Calculated properties

In experiments on Zn2Te3O8 (C2/c), the formation enthalpy is -1722 kJ/mol (powder, 298.15 K, acid-solution calorimetry in 5 N HCl). Within DFT (LDA), Zn2Te3O8 [C2/c] is found to have an energy of formation of -1.42 eV per atom.
Nd₂Zr₂O₇ [Fd3̄m] was studied in r2SCANh (remark: the highest polar mode's), where its TO phonon at Γ equals 505 cm⁻¹.
Experimentally, SrFe12O19 (P63/mmc) has a volume of 10.81 Å³/atom (293 K, diffraction). SrFe₁₂O₁₉ [P6₃/mmc] was studied in B3LYP, where its volume equals 11.0 Å³ per atom.
As measured, CdCr2Se4 (Fd-3m) has a Debye temperature of 360 K (spinel, 90 K). Within r2SCANh, spinel CdCr₂Se₄ is found to have a Debye temperature of 271 K.
Experimentally, KTaO3 (Pm-3m) has a band gap of 3.5 eV (powder, diffuse reflectance). Within G₀W₀@r2SCAN, KTaO₃ [Pm3̄m] (single point on the r2SCAN geometry) is found to have a calculated band gap of 3.89 eV.
When Be3Mn4Si3O12S (P-43n) is measured, the volume is 12.14 Å³/atom (diffraction). Within hybrid DFT (HSE06), helvine (Be₃Mn₄Si₃O₁₂S) is found to have a volume of 12.3 Å³ per atom.
Experiment gives YVO4 (I41/amd) a highest zone-centre phonon of 891 cm⁻¹ (powder, FT-Raman). Within vdW-DF-cx, wakefieldite (YVO₄) (remark: without LO-TO splitting) is found to have a top optical phonon of 894 cm⁻¹.
Measurements on MgF2 (P42/mnm) find a volume of 10.73 Å³/atom (diffraction). rutile MgF₂ [P4₂/mnm] was studied in MS2, where its volume equals 10.8 Å³ per atom.
Experiment gives ZrNi (Cmcm) a formation enthalpy of -101 kJ/mol (298 K, direct synthesis calorimetry). Within BEEF-vdW, B33 ZrNi [Cmcm] is found to have an energy of formation of -0.47 eV per atom.
In experiments on CuAlTe2 (I-42d), the band gap is 2.06 eV. CuAlTe₂ [I4̄2d] (geometry optimized at the r²SCAN+rVV10 level) was studied in PBEsol-1/2, where its calculated least direct gap equals 2.20 eV.
As measured, Au (Fm-3m) has a shear modulus of 28 GPa (fcc, polycrystal), a Young's modulus of 74.5 GPa (electrodeposit), a Poisson's ratio of 0.42 (hard drawn), a C11 of 186 GPa (fcc, single crystal, 298 K) and a C12 of 162.98 GPa (single crystal, 296.5 K). Within SCAN, fcc Au is found to have an isotropic shear modulus of 15.1 GPa, an isotropic Young's modulus of 44.1 GPa, an isotropic Poisson's ratio of 0.456, an elastic constant C11 of 179 GPa, an elastic constant C12 of 162 GPa and an elastic constant C13 of 162 GPa.
Experiment gives FeOCl (Pmmn) a formation enthalpy of -411 kJ/mol (powder, 298.15 K, HCl solution calorimetry). Within r2SCAN0, FeOCl [Pmmn] is found to have an energy of formation of -1.75 eV per atom.
Within BEEF-vdW, trirutile-type NiTa₂O₆ is found to have a longitudinal speed of sound of 5.92 km/s, a transverse speed of sound of 3.19 km/s and a Debye temperature of 457 K.
In the lab, Li2In2GeS6 (Cc) shows a band gap of 3.45 eV. Li₂In₂GeS₆ [Cc] was studied in rev-vdW-DF2, where its calculated band gap equals 1.87 eV.
Within AM05, CuH [P63mc] is found to have an elastic constant C33 of 168 GPa, an elastic constant C44 of 38.0 GPa and an elastic constant C66 of 32.8 GPa.
In experiments on CoS2 (Pa-3), the bulk modulus is 94 GPa (X-ray diffraction in a diamond anvil cell). CoS2 [Pa-3] was studied in HSEsol, where its bulk modulus equals 104 GPa.
Experimentally, MnV2O4 (Fd-3m) has a saturation moment per atom of 0.3 μB (spinel). Within r2SCAN+D3, MnV2O4 [Fd-3m] (remark: D3 may have made this false) is found to have a net moment of 0.43 μB per atom.
Within QSGW with the vertex, LiSrBO₃ [P2₁/c] (single point on the r2SCAN geometry) is found to have a calculated least direct gap of 9.18 eV.
Ca₄GdO(BO₃)₃ [Cm] was studied in PBE0, where its calculated least direct gap equals 6.87 eV.
In the lab, HfRh (Pm-3m) shows a = 3.227 Å (CsCl type, X-ray diffraction). HfRh [Pm-3m] was studied in r2SCAN+D4, where its lattice constant a equals 3.247 Å.
Within hybrid DFT (HSE06), CuB₂O₄ [I4̄2d] is found to have an electronic permittivity of 3.14.
Measurements on CsPb2Br5 (I4/mcm) find an optical gap of 3.54 eV (tetragonal layered, powder, solid-state electronic absorption). tetragonal CsPb₂Br₅ [I4/mcm] was studied in rev-vdW-DF2, where its calculated band gap equals 2.98 eV.
Experimentally, BiTeI (P3m1) has a = 4.31, c = 6.83 Å (CdI2 type (C6)). Within optB88-vdW, BiTeI [P3m1] is found to have a lattice constant a of 4.404 Å and a lattice constant c of 6.972 Å.
Within r2SCAN+D3, bismuthinite (Bi₂S₃) [Pnma] (remark: the highest polar mode's) is found to have a TO phonon at Γ of 306 cm⁻¹.